Calculated properties

## silver aluminum sulfide AgAlS₂ in #115
r2SCAN+rVV10 results
formation energy per atom: -0.86 eV per atom

## O3-NaRhO₂
r2SCAN results
formation energy per atom: -1.34 eV per atom

## Pd₅Hg₃ intermetallic in #65
r2SCAN+rVV10 results
formation energy per atom: -0.24 eV per atom

## NbO₂I in #11
r2SCAN+rVV10 results
formation energy per atom: -2.23 eV per atom

## sodium tungsten oxide NaW₃O₉ in #164
r2SCAN results
formation energy per atom: -2.33 eV per atom

## calcium tantalum nitride CaTaN₂ in #194
r2SCAN results
formation energy per atom: -1.42 eV per atom
expt.: CaTaN2 (R-3m): formation enthalpy -643.7 kJ/mol (powder, high-temperature oxide melt drop solution calorimetry)

## BiPtBr in P4/nmm
r2SCAN+rVV10 results
formation energy per atom: -0.41 eV per atom

## CrTeCl in I41md
r2SCAN+rVV10 results
formation energy per atom: -0.94 eV per atom

## ZrReBe in Pnma
PBEsol results
formation energy per atom: -0.29 eV per atom

## Cs₂AsCl₅ in #107
r2SCAN+rVV10 results
formation energy per atom: -1.66 eV per atom

## ScAu2Bi in P4/mmm
r2SCAN results
formation energy per atom: -0.42 eV per atom

## barium lead oxide BaPbO₂ in #43
r2SCAN results
formation energy per atom: -2.00 eV per atom

## nitratine (NaNO₃)
r2SCAN+rVV10 results
formation energy per atom: -1.05 eV per atom
expt.: formation enthalpy -111.54 kcal/mol, or -0.96737 eV/atom (soda niter, 298 K)

## lithium zirconium fluoride Li₂ZrF₆ in #14
r2SCAN results
formation energy per atom: -3.69 eV per atom

## rubidium sodium zinc telluride RbNaZnTe₂ in #12
r2SCAN results
formation energy per atom: -0.93 eV per atom

## LaTcAsO in P4/nmm
r2SCAN results
formation energy per atom: -1.98 eV per atom

## La2SnS4 in I-42d
r2SCAN results
formation energy per atom: -1.88 eV per atom

## ordered LiBa₀.₇₅Ca₀.₂₅As in #194
r2SCAN results
formation energy per atom: -1.16 eV per atom

## Li₃CuAl₅ intermetallic in #164
r2SCAN results
formation energy per atom: -0.12 eV per atom

## YCd₃ intermetallic in #221
r2SCAN results
formation energy per atom: -0.28 eV per atom

## barium lanthanum phosphide Ba₂LaP₂ in #164
PBE results
formation energy per atom: -1.14 eV per atom

## Li4Zn3O5 in C2
HSE06 results
formation energy per atom: -1.69 eV per atom

## silver platinum oxide AgPtO₃ in #65
HSE06 results
formation energy per atom: -0.24 eV per atom

## strontium calcium nitride SrCaN in #12
optB86b-vdW results
formation energy per atom: -0.80 eV per atom